Calculated properties

rock-salt AgF in Fm3̄m, #225 by PET-OMAD, harmonic, on a structure that the potential relaxed and DFT didn't => TO phonon wavenumber at the Brillouin zone centre 201 cm⁻¹ [experimental value: zone-centre TO phonon = 5.1 THz (NaCl structure)]
LiCaAlF₆ in P3̄1c, #163 by LAK => mean atomic volume 11.5 Å3/atom [experimental value: volume = 11.63 Å³/atom (diffraction)]
Ni4B3 in Pnma by BEEF-vdW => E_f -0.24 eV/atom [experimental value: formation enthalpy = -179.1 kJ/mol, or -0.2652 eV/atom (orthorhombic, 298 K)]
rutile SnO₂ in P4₂/mnm, #136 by HSE06+D3 => Debye temperature TD 557 K [experimental value: Debye temperature = 570 K]